Computed values

| Formula | Symmetry | System | Functional | Result | lab value |
|---|---|---|---|---|---|
| Zn2CrS4 | I-42m | - | rev-vdW-DF2 | volume 21.8 Å³ per atom | - |
| BaSbTe<sub>2</sub>F | C2/m | - | optB88-vdW | volume 32.6 Å³ per atom | - |
| La<sub>2</sub>InGa | P4/mmm | - | PBEsol | energy of formation -0.54 eV per atom | - |
| CrVF<sub>6</sub> | R-3 | - | PBEsol | density 3.784 g/cm³; mean distance to the nearest neighbour 1.918 Å; lattice constant a 4.966 Å; lattice constant c 13.37 Å; mean distance from the V site to its 6 nearest neighbours 1.922 Å | - |
| Ni<sub>2</sub>GaS<sub>4</sub> | Fd-3m | - | PBEsol | computed band gap 0.00 eV | - |
| K<sub>4</sub>TiVF<sub>10</sub> | C2/m | - | PBEsol | largest spin moment on one atom 1.711 μB | - |
| Mg<sub>2</sub>Cd<sub>6</sub>S<sub>5</sub>Se<sub>3</sub> | P3m1 | - | rMS-RPBEl | hole mass (harmonic mean over directions) 0.448 m_e | - |
| B20-type MnGe | - | under biaxial strain of +1% in the (111) plane | HSE06 | net moment 1.42 μB per atom | unstrained MnGe (cubic B20 (FeSi type), P213): saturation moment per atom 1 μB (ceramic, high-field magnetisation) |